Calculated properties

[DFT-PBEsol] ordered MgSe0.125S0.125Te0.75 (#6), +1% [010] uniaxial strain (remark: without LO-TO splitting): highest phonon wavenumber at q = 0 (without LO–TO splitting) = 314 cm⁻¹
[MEAM (force field)] Pt3Al (#221), (110) biaxial strain, ε = +0.8% (remark: without LO-TO splitting): highest phonon wavenumber at q = 0 (without LO–TO splitting) = 362 cm⁻¹
[rev-vdW-DF2] PtSSe (#12), (100)-plane biaxial strain: +2.4%, cell clamped out of plane (remark: without LO-TO splitting): highest phonon wavenumber at q = 0 (without LO–TO splitting) = 316 cm⁻¹
[HSE12s] NaHgSbO4 (#82) (remark: doubtful: it relaxed to a cell whose proportions differ from the given one's by over 8%; without LO-TO splitting): highest phonon wavenumber at q = 0 (without LO–TO splitting) = 776 cm⁻¹
[DFT-r2SCAN] Al6N5As (P31m) (remark: without LO-TO splitting): highest phonon wavenumber at q = 0 (without LO–TO splitting) = 725 cm⁻¹
[r2SCAN+D4] CaCu2SiTe4 (#121) (remark: without LO-TO splitting): highest phonon wavenumber at q = 0 (without LO–TO splitting) = 359 cm⁻¹
[MACE-MPA-0 (machine-learned potential)] ordered Cd0.625Zn0.375Se0.5Te0.5 (#160) (remark: without LO-TO splitting): highest phonon wavenumber at q = 0 (without LO–TO splitting) = 199 cm⁻¹
[GAM] InSb, +3.6% [110] uniaxial strain (remark: without LO-TO splitting): highest phonon wavenumber at q = 0 (without LO–TO splitting) = 153 cm⁻¹; vs measured: unstrained InSb (zinc blende, F-43m): highest zone-centre phonon 180 cm⁻¹ (Raman spectroscopy)
[DFT-HSE06] In2BiTe (#166) (remark: without LO-TO splitting): highest phonon wavenumber at q = 0 (without LO–TO splitting) = 113 cm⁻¹
[MACE-MPA-0 (machine-learned potential)] TaVPd2Al2 (#115) (remark: without LO-TO splitting): highest phonon wavenumber at q = 0 (without LO–TO splitting) = 273 cm⁻¹
[DFT-PBEsol] LaPtCu4 (#187) (remark: without LO-TO splitting): highest phonon wavenumber at q = 0 (without LO–TO splitting) = 243 cm⁻¹
[HSE06+D3] Li2TiI6 (#148), lattice fixed to that of Li2HfI6 (remark: without LO-TO splitting): highest phonon wavenumber at q = 0 (without LO–TO splitting) = 274 cm⁻¹
[DFT-r2SCAN] ordered Ba0.75Ca0.25Te (#65), (001) biaxial strain, ε = -1% (remark: without LO-TO splitting): highest phonon wavenumber at q = 0 (without LO–TO splitting) = 154 cm⁻¹
[DFT-PBEsol] GaGeBi (#166) (remark: without LO-TO splitting): highest phonon wavenumber at q = 0 (without LO–TO splitting) = 236 cm⁻¹
[DFT-r2SCAN] La2Rh4NiPtB2 (#139) (remark: without LO-TO splitting): highest phonon wavenumber at q = 0 (without LO–TO splitting) = 609 cm⁻¹
[DFT-HSE06] MnPtCu2 (#139) (remark: without LO-TO splitting): highest phonon wavenumber at q = 0 (without LO–TO splitting) = 227 cm⁻¹
[MACE-MPA-0 (machine-learned potential)] YRhPtPd (#47) (remark: without LO-TO splitting): highest phonon wavenumber at q = 0 (without LO–TO splitting) = 177 cm⁻¹
[DFT-PBEsol] CaP2O6 (#12) (remark: without LO-TO splitting): highest phonon wavenumber at q = 0 (without LO–TO splitting) = 1246 cm⁻¹
[DFT-r2SCAN] Cs3VO4 (#121) (remark: without LO-TO splitting): highest phonon wavenumber at q = 0 (without LO–TO splitting) = 823 cm⁻¹
[PET-OMat-S (machine-learned potential)] SrRhNiGa2 (#119) (remark: without LO-TO splitting): highest phonon wavenumber at q = 0 (without LO–TO splitting) = 248 cm⁻¹
[r2SCAN+D4] Mg2SiO4 (#227), (110) biaxial strain, ε = +2% (remark: without LO-TO splitting): highest phonon wavenumber at q = 0 (without LO–TO splitting) = 817 cm⁻¹; vs measured: unstrained Mg2SiO4 (spinel, Fd-3m): highest zone-centre phonon 837 cm⁻¹ (powder, micro-Raman)
[PET-OMat-S+D3(BJ) (machine-learned potential)] TeBiBr (#156) (remark: without LO-TO splitting): highest phonon wavenumber at q = 0 (without LO–TO splitting) = 160 cm⁻¹; vs measured: highest zone-centre phonon 152 cm⁻¹ (ambient-pressure layered phase, BiTeI type, single crystal, 300 K, Raman spectroscopy)
[DFT-PBEsol] SrPb2SnTe4 (P2/m), on the lattice of CaPb2SnTe4 (remark: without LO-TO splitting): highest phonon wavenumber at q = 0 (without LO–TO splitting) = 141 cm⁻¹
[DFT-PBEsol] TaRh2B4 (#71), -0.75% [001] uniaxial strain (remark: without LO-TO splitting): highest phonon wavenumber at q = 0 (without LO–TO splitting) = 769 cm⁻¹
[HSE06+D3(BJ)] ZrTeS4 (#10) (remark: without LO-TO splitting): highest phonon wavenumber at q = 0 (without LO–TO splitting) = 332 cm⁻¹
[PET-MAD-S 1.6 (machine-learned potential)] ordered In0.5GaAl0.5NAs (#6), lattice fixed to that of InGa2AlN2P2 (remark: without LO-TO splitting): highest phonon wavenumber at q = 0 (without LO–TO splitting) = 576 cm⁻¹
[DFT-r2SCAN] Ca2Nb2O7 (#36), lattice fixed to that of Sr2Nb2O7 (remark: without LO-TO splitting): highest phonon wavenumber at q = 0 (without LO–TO splitting) = 868 cm⁻¹
[BEEF-vdW] B2AsSb (#160) (remark: without LO-TO splitting): highest phonon wavenumber at q = 0 (without LO–TO splitting) = 661 cm⁻¹
[PET-OMat-S (machine-learned potential)] Cd3Zn2Se2Te3 (R3m), +0.75% biaxial strain in the (0001) plane (remark: without LO-TO splitting): highest phonon wavenumber at q = 0 (without LO–TO splitting) = 204 cm⁻¹
[DFT-PBEsol] Sc2HfNbGe2 (P-4m2), on the lattice of Sc2TiNbGe2 (remark: without LO-TO splitting): highest phonon wavenumber at q = 0 (without LO–TO splitting) = 267 cm⁻¹
[DFT-PBEsol] Pb2Sn3HgSe6 (Cm), on the lattice of Pb2Sn3HgS6 (remark: without LO-TO splitting): highest phonon wavenumber at q = 0 (without LO–TO splitting) = 178 cm⁻¹
[DFT-PBEsol] ordered SrGe0.5Si0.5N2 (#82), lattice fixed to that of Ca2GeSiN4 (remark: without LO-TO splitting): highest phonon wavenumber at q = 0 (without LO–TO splitting) = 922 cm⁻¹